LDA run on monoclinic AuSe [C2/m] finished: unit cell dimension a = 7.448 Å, cell length b = 3.713 Å, c lattice constant = 6.490 Å, angle between the a and c axes = 110.49 °; vs measured: a = 8.363 Å (powder X-ray diffraction, on the paper's own axes)
r²SCAN run on RbAg2SbS4 [P3221] finished: unit cell dimension a = 6.668 Å, c lattice constant = 16.762 Å; vs measured: a = 6.63, c = 16.7 Å (diffraction)
LDA run on orthorhombic Ca2Ge finished: unit cell dimension a = 7.350 Å, cell length b = 4.752 Å, c lattice constant = 8.815 Å; vs measured: a = 7.734, b = 4.834, c = 9.069 Å (diffraction, on the paper's own axes)
revTPSS run on SeCl4 [C2/c] (remark: it relaxed far from the starting structure) finished: unit cell dimension a = 19.622 Å, cell length b = 10.493 Å, c lattice constant = 18.318 Å, angle between the a and c axes = 116.62 °
HSE06+D3 run on rhombohedral Tl2O [R-3m] finished: unit cell dimension a = 3.474 Å, c lattice constant = 37.465 Å; vs measured: a = 3.516, c = 37.67 Å (trigonal)
rVV10 run on B2 NiGa [Pm-3m] finished: unit cell dimension a = 2.934 Å; vs measured: a = 2.87 Å (B2)
r²SCANh run on Tm2CdS4 [Fd-3m] finished: unit cell dimension a = 11.102 Å; vs measured: a = 11.1 Å (spinel)
r²SCAN+D3 run on tetragonal Ta2Mn3O8 [I4_1/a] (remark: D3 may have made this false) finished: unit cell dimension a = 11.187 Å, c lattice constant = 9.768 Å; vs measured: a = 11.213, c = 9.772 Å (tetragonal anion-deficient fluorite-related, single crystal, 100 K, single-crystal XRD)
HSE run on orthorhombic MgB4 [Pnma] finished: unit cell dimension a = 5.445 Å, cell length b = 4.372 Å, c lattice constant = 7.420 Å; vs measured: a = 5.464, b = 4.428, c = 7.472 Å (diffraction, on the paper's own axes)
HSE06+D3 run on monoclinic BiTl2P2S7 [C2/c] (remark: D3 may have made this false) finished: unit cell dimension a = 22.757 Å, cell length b = 6.644 Å, c lattice constant = 18.588 Å, angle between the a and c axes = 121.73 °
r²SCANh run on MgGa2S4 [C2/c] finished: unit cell dimension a = 12.842 Å, cell length b = 22.598 Å, c lattice constant = 6.400 Å, angle between the a and c axes = 108.51 °
RPBE run on PrRu4P12 [Im-3] finished: unit cell dimension a = 8.145 Å; vs measured: a = 8.042 Å (filled skutterudite)
BEEF-vdW run on triclinic NbBr5 [P-1] finished: unit cell dimension a = 6.925 Å, cell length b = 7.523 Å, c lattice constant = 10.161 Å, unit-cell parameter α = 109.34 °, angle between the a and c axes = 91.16 °, unit cell angle ∠(a, b) = 116.07 °
MS2 run on cubic CaZrO3 [Pm-3m] finished: unit cell dimension a = 4.111 Å; vs measured: a = 4.02 Å (diffraction)
rVV10 run on A15 SnV3 [Pm-3n] finished: unit cell dimension a = 4.979 Å; vs measured: a = 4.94 Å (cubic)
vdW-DF-cx run on D024 Ni3Ti finished: unit cell dimension a = 5.042 Å, c lattice constant = 8.232 Å; vs measured: a = 5.11, c = 8.32 Å (DO24)